Simulation summary

In experiments on Mn (A12, I-43m), the transverse speed of sound is 3280 m/s, or 3.28 km/s. In experiments on Mn (cubic), the Debye temperature is 410 K (293 K, calorimetric). In experiments on Mn (α, I-43m), the longitudinal speed of sound is 5560 m/s (293 K). We ran SevenNet-0 (machine-learned potential) on Mn (Fm-3m, No. 225) and found that its vL (polycrystal) is 6.085 km s⁻¹, its vt (polycrystal) is 2.300 km s⁻¹ and its Debye temperature derived from elastic moduli is 351.5 K. When CsCl-type IrAl is calculated with SevenNet-0 (machine-learned potential), the vL (polycrystal) is 4.573 km s⁻¹, the vt (polycrystal) is 1.506 km s⁻¹ and the Debye temperature derived from elastic moduli is 213.0 K. When LiCaCuAl (F-43m, No. 216) is calculated with SevenNet-l3i5 (machine-learned potential), the vL (polycrystal) is 4.756 km s⁻¹, the vt (polycrystal) is 2.320 km s⁻¹ and the Debye temperature derived from elastic moduli is 295.5 K. We ran PET-OMAD-S (machine-learned potential) on In2Ga2AlN5 (C222, No. 21) and found that its vL (polycrystal) is 6.542 km s⁻¹, its vt (polycrystal) is 3.501 km s⁻¹ and its Debye temperature derived from elastic moduli is 498.6 K. We ran MACE-MPA-0 (machine-learned potential) on LuDyFe4 (F-43m) and found that its vL (polycrystal) is 4.002 km s⁻¹, its vt (polycrystal) is 2.038 km s⁻¹ and its Debye temperature derived from elastic moduli is 271.0 K. In the lab, BaO (Fm-3m) shows a longitudinal speed of sound of 4.528 km/s (rock salt, 296 K, adiabatic, Hill average of single-crystal constants, ultrasonic pulse), a transverse speed of sound of 2.473 km/s (rock salt, 280 K, adiabatic, Hill average of single-crystal constants, ultrasonic pulse) and a Debye temperature of 297 K (rock salt, 296 K, from elastic constants, Hill average of single-crystal constants). When rock-salt BaO is calculated with PBE+SOC, the vL (polycrystal) is 4.601 km s⁻¹, the vt (polycrystal) is 2.604 km s⁻¹ and the Debye temperature derived from elastic moduli is 308.4 K. When YTiO3 (Pm-3m) is calculated with PET-OMat-S (machine-learned potential), the vL (polycrystal) is 6.788 km s⁻¹, the vt (polycrystal) is 2.948 km s⁻¹ and the Debye temperature derived from elastic moduli is 435.2 K. Experiment gives Mg2Ge (Fm-3m) a Debye temperature of 488 K. When antifluorite Mg2Ge is calculated with DFT (PBEsol), the vL (polycrystal) is 5.973 km s⁻¹, the vt (polycrystal) is 3.740 km s⁻¹ and the Debye temperature derived from elastic moduli is 440.9 K. When SnPb3Ge4 (P-43m, No. 215) is calculated with MACE-MPA-0 (machine-learned potential), the vL (polycrystal) is 2.678 km s⁻¹, the vt (polycrystal) is 1.363 km s⁻¹ and the Debye temperature derived from elastic moduli is 144.3 K. When Si (Fd-3m) is measured, the longitudinal speed of sound is 9.05 km/s and the transverse speed of sound is 5.35 km/s (298 K, isotropic average from elastic moduli). When Si (phase not stated) is measured, the Debye temperature is 645 K (low-temperature value). When open-framework Si (Si24) (Cmcm, No. 63) is calculated with DFT-LDA, the vL (polycrystal) is 8.128 km s⁻¹, the vt (polycrystal) is 4.611 km s⁻¹ and the Debye temperature derived from elastic moduli is 549.3 K. When C15 ScAl2 is calculated with PET-OMat-S (machine-learned potential), the vL (polycrystal) is 7.811 km s⁻¹, the vt (polycrystal) is 4.889 km s⁻¹ and the Debye temperature derived from elastic moduli is 609.4 K. When C15 CaPd2 is calculated with PET-OMat-S (machine-learned potential), the vL (polycrystal) is 4.363 km s⁻¹, the vt (polycrystal) is 2.221 km s⁻¹ and the Debye temperature derived from elastic moduli is 276.1 K. When BaCaNb2O6 (Fm-3m, No. 225) is calculated with MACE-MPA-0 (machine-learned potential), the vL (polycrystal) is 6.861 km s⁻¹, the vt (polycrystal) is 3.518 km s⁻¹ and the Debye temperature derived from elastic moduli is 489.9 K. In experiments on unstrained CoAl (Pm-3m), the Debye temperature is 630 K (calorimetric, adiabatic low-temperature calorimetry). We ran PET-OMat-S (machine-learned potential) on B2 CoAl (at the lattice parameters of CoFe) and found that its vL (polycrystal) is 7.226 km s⁻¹, its vt (polycrystal) is 4.117 km s⁻¹ and its Debye temperature derived from elastic moduli is 604.0 K. As measured, CaB6 (Pm-3m) has a Debye temperature of 700 K (diffraction, x-ray). When CaB6 (Pm-3m) is calculated with r2SCAN meta-GGA, the vL (polycrystal) is 10.62 km s⁻¹, the vt (polycrystal) is 6.115 km s⁻¹ and the Debye temperature derived from elastic moduli is 934.9 K. We ran PET-OMat-S (machine-learned potential) on RbCsPtI6 (F-43m, No. 216) and found that its vL (polycrystal) is 1.723 km s⁻¹, its vt (polycrystal) is 0.917 km s⁻¹ and its Debye temperature derived from elastic moduli is 86.57 K. In the lab, SrSi2 (P4332) shows a Debye temperature of 380 K (polycrystal, from elastic constants, quoted from Hashimoto et al.). When cubic SrSi2 is calculated with PET-OMat-S (machine-learned potential), the vL (polycrystal) is 5.396 km s⁻¹, the vt (polycrystal) is 2.977 km s⁻¹ and the Debye temperature derived from elastic moduli is 344.7 K. As measured, CdTe (F-43m) has a longitudinal speed of sound of 3.35 km/s (zincblende), a transverse speed of sound of 1.7 km/s (zincblende, 300 K) and a Debye temperature of 160 K (calorimetric, limit T to 0 K). When zinc-blende CdTe (F-43m) is calculated with PET-OMat-S (machine-learned potential), the vL (polycrystal) is 3.057 km s⁻¹, the vt (polycrystal) is 1.525 km s⁻¹ and the Debye temperature derived from elastic moduli is 153.7 K. In experiments on VPd3 (I4/mmm), the longitudinal speed of sound is 5.137 km/s (polycrystal, ultrasonic) and the transverse speed of sound is 2.66 km/s (by ultrasonic measurement, on a polycrystal). When VPd3 (Pm-3m) is calculated with DFT (PBE) (remark: not the ground state), the vL (polycrystal) is 5.291 km s⁻¹, the vt (polycrystal) is 2.831 km s⁻¹ and the Debye temperature derived from elastic moduli is 383.4 K. We ran DFT (PBEsol) on GaAlB2N4 (Cm, No. 8) and found that its vL (polycrystal) is 10.46 km s⁻¹, its vt (polycrystal) is 6.129 km s⁻¹ and its Debye temperature derived from elastic moduli is 1001 K. When Ba2LaNbO6 (Fm-3m, No. 225) is calculated with PET-OMat-S (machine-learned potential), the vL (polycrystal) is 5.489 km s⁻¹, the vt (polycrystal) is 2.716 km s⁻¹ and the Debye temperature derived from elastic moduli is 353.6 K. When V2WTi (Fm-3m) is calculated with PET-OMat-S (machine-learned potential), the vL (polycrystal) is 4.821 km s⁻¹, the vt (polycrystal) is 1.879 km s⁻¹ and the Debye temperature derived from elastic moduli is 257.9 K. In the lab, ZrMo2 (Fd-3m) shows a longitudinal speed of sound of 5.733 km/s (polycrystal, 99.3% dense, ultrasonic) and a transverse speed of sound of 2762 m/s (C15 Laves, polycrystal, 0.7% porosity, sample contains 5% Mo, pulse-echo ultrasound). When C15 ZrMo2 (Fd-3m) is calculated with PET-OMat-S (machine-learned potential), the vL (polycrystal) is 5.489 km s⁻¹, the vt (polycrystal) is 2.550 km s⁻¹ and the Debye temperature derived from elastic moduli is 324.0 K. When BaPbTi2O6 (Fm-3m, No. 225) is calculated with MACE-MPA-0+D3(BJ) (machine-learned potential), the vL (polycrystal) is 6.643 km s⁻¹, the vt (polycrystal) is 3.773 km s⁻¹ and the Debye temperature derived from elastic moduli is 536.7 K.